When TaC (Fm-3m) is measured, the electron–phonon coupling constant is 0.65 (rock salt, powder, by McMillan's formula, specific heat and Tc with McMillan formula).
Q: What does GGA-PBEsol give for B1 TaC?
A: The EPC constant λ is 0.768 and the mean free path of electrons at 300 K is 4.703 nm.

Task: estimate the r²SCAN result for Sn3GeO8 (P-4m2) (at 10 GPa).
Answer: lowest Γ-point phonon frequency excluding acoustic modes (imaginary reported as negative) 46.00 cm⁻¹, mean high-frequency relative permittivity 3.649, directionally averaged long-wavelength refractive index 1.910 and ne − no 0.019

Task: estimate the PET-MAD-S 1.6 (machine-learned potential) result for La2Y2PSbBi2 (P2/m, no. 10).
Answer: formation energy per atom -1.4 eV per atom

Task: estimate the GGA-PBEsol result for Ga3AlPAs3 (Pmm2, no. 25) (biaxial ε∥ = +1.5%, (001) plane).
Answer: E_strain 3.550 meV per atom and average in-plane stress (tensile positive) 1.689 GPa